DFT results

* La2BiAlO6 (P4/mmm, No. 123): DFT-PBE (remark: doubtful) DOS within ~0.2 eV of EF 0.262 states/eV per atom
* Al3NPAs (P3m1, No. 156): PET-OMat-S+D3(BJ) (machine-learned potential) V/N 17.4 Å³/atom
* TiS2 (P63/mmc), -1% uniaxial strain along [0001]: DFT (LDA) V/N 17.5 Å³/atom; vs lab value: unstrained TiS2 (C2/m): volume = 39.12 Å³/atom (diffraction)
* ordered GeSe0.5Te0.5 (Cm, No. 8): DFT-r2SCAN a-axis lattice constant 13.68 Å, cell parameter along the b axis 4.060 Å, unit cell dimension c 11.95 Å, calculated density 5.604 g/cm^3, average distance from each atom to its closest neighbor 2.661 Å, β (conventional cell) 109.6 deg
* WTiSi2 (Pmc21, No. 26): PET-OMat-S (machine-learned potential) G_VRH 91.33 GPa, Young's modulus (Voigt–Reuss–Hill average) 235.7 GPa, Poisson's ratio (Voigt–Reuss–Hill average) 0.290, longitudinal wave velocity of the polycrystalline aggregate 6.124 km s⁻¹, polycrystalline shear wave velocity 3.328 km s⁻¹, θD from the mean sound velocity 453.4 K
* Sc2YN3 (Immm, No. 71): MACE-MPA-0 (machine-learned potential) G_VRH 144.2 GPa, Young's modulus (Voigt–Reuss–Hill average) 344.6 GPa, Poisson's ratio (Voigt–Reuss–Hill average) 0.195, longitudinal wave velocity of the polycrystalline aggregate 8.889 km s⁻¹, polycrystalline shear wave velocity 5.474 km s⁻¹, θD from the mean sound velocity 770.7 K
* CuCo3 (P-6m2, No. 187): MACE-MPA-0 (machine-learned potential) V/N 11.2 Å³/atom
* CoAg (P-6m2, No. 187): DFT-r2SCAN (remark: doubtful) magnetization M 0.90 μB/atom
* TaWMo2Se8 (Cm, No. 8), uniaxial strain ε = +0.75% along [001]: GFN1-xTB (tight binding) DOS within ~0.4 eV of EF 0.304 states/eV per atom, E(ε) − E(0) 0.450 meV per atom, uniaxial stress (tension positive) 1.055 GPa
* Ni2CuSn (F-43m): PET-OMat-S (machine-learned potential) V/N 13.4 Å³/atom; vs lab value: Ni2CuSn (Fm-3m): volume = 13.05 Å³/atom (diffraction)
* fluorite-type scandium dihydride (Fm-3m, No. 225): PET-OMat-S (machine-learned potential) formation energy from the elements -0.69 eV/atom; vs lab value: formation enthalpy = -200 kJ/mol
* ordered Ge0.75Si0.25 (P-3m1, No. 164), (11-20)-plane biaxial strain: -1%: PET-OMAD-S (machine-learned potential) lowest optical phonon frequency at Γ (imaginary shown as negative) 49.91 cm-1
* ZrPtS2Te2 (Cm, No. 8): PET-MAD-S 1.6 (machine-learned potential) formation energy from the elements -0.88 eV/atom
* La3TiO6 (P-62m, No. 189): WC magnetization M 0.07 μB/atom
* ordered Sn0.5Si0.5O2 (Cmmm, No. 65), (010)-plane biaxial strain: +0.75%: DFT-PBEsol a-axis lattice constant 6.323 Å, cell parameter along the b axis 6.426 Å, unit cell dimension c 2.979 Å, calculated density 5.785 g/cm^3, average distance from each atom to its closest neighbor 1.851 Å, shortest Sn–X distance (X in the first shell) 2.035 Å
* ordered W0.5Mo0.5S2 (Pm, No. 6): PBE+D3(BJ) a-axis lattice constant 5.685 Å, cell parameter along the b axis 3.186 Å, unit cell dimension c 11.74 Å, calculated density 6.409 g/cm^3, average distance from each atom to its closest neighbor 2.409 Å, β (conventional cell) 96.24 deg